According to DFT (r2SCAN), HfPtSi [Pnma] has a unit-cell parameter a of 6.558 Å, a b of 3.885 Å, a lattice parameter c of 7.516 Å, a mass per unit volume of 13.93 g cm⁻³, an avg. NN distance rNN of 2.553 Å and a shortest Pt nearest-neighbor distance of 2.463 Å. In the lab, it shows a = 6.549, b = 3.883, c = 7.506 Å (diffraction, on the paper's own axes). At the HSEsol level, LuCuSnS3 [P21/m] shows a calculated energy band gap of 1.7 eV. At the MS-B86bl level, In3GaSe4 [R3m] shows a reciprocal of the direction-averaged inverse hole effective mass of 0.225 m_0. According to PET-MAD-S 1.6 (machine-learned potential), SrMg2S3 [P-3m1] has a Voigt–Reuss–Hill shear modulus of 41.92 GPa, a Hill Young's modulus EH of 104.3 GPa, an elastic constant C11 of 117.1 GPa, an elastic constant C12 of 44.63 GPa, an elastic constant C13 of 39.40 GPa and an elastic constant C33 of 131.1 GPa. According to DFT-LDA, In2Al3GaP6 [P1] has a reciprocal of the direction-averaged inverse hole effective mass of 0.257 m_0. According to DFT (r2SCAN), Ba2Au [Cmce] has an electronic DOS in a window of about ±0.2 eV centered on the Fermi energy of 0.893 states/eV per atom. At the DFT (PBEsol) level, Al8P5Sb3 [Pm] (remark: without LO-TO splitting) shows a highest-frequency Γ mode without LO–TO splitting of 438 1/cm. At the DFT (r2SCAN) level, BaLu2As2 [I4/mmm] shows an E_f of -1.1 eV atom⁻¹. According to rev-vdW-DF2, CaRh3Ga2 [P6/mmm] has a mean atomic volume of 17 Å³/atom. According to DFT (r2SCAN), Rb2AsCl5 [I4mm] has a minimum optical phonon frequency ω_min at the Γ point (imaginary modes negative) of 38.81 1/cm, an average electronic part of the relative permittivity of 2.837, a directionally averaged long-wavelength refractive index of 1.684 and a linear birefringence (e-ray index minus o-ray index) of -0.158. At the DFT (PBEsol) level, Cd2B [P-3m1] shows a mean atomic volume of 16 Å³/atom. At the SevenNet-0 (machine-learned potential) level, HfTiAl2 [P4/mmm] shows an incompressibility of 114 GPa. According to PET-OMat-S+D3(BJ) (machine-learned potential), Tl2Ga2Se3Te [R3m] (+0.8% biaxial strain in the (0001) plane) has a minimum optical phonon frequency ω_min at the Γ point (imaginary modes negative) of 19.32 1/cm. At the M06-2X level, Au2InAlS2Se2 [C2] shows a calculated min. direct gap of 5.127 eV. At the DFT (r2SCAN) level, VRhGe [F-43m] shows a mass per unit volume of 7.874 g cm⁻³, an avg. NN distance rNN of 2.494 Å, a unit-cell parameter a of 5.759 Å and a mean Rh-site bond distance (CN = 8) of 2.494 Å. At the MS1 level, NbNi2 [Immm] (ε_biax = +2.4% in the (001) plane) shows an electronic DOS in a window of about ±0.2 eV centered on the Fermi energy of 0.694 states/eV per atom, a ⟨vF⟩ of 3.644 10⁵ m/s, an E_strain of 15.54 meV per atom and a direction-averaged in-plane stress σip (positive for tension) of 8.143 GPa.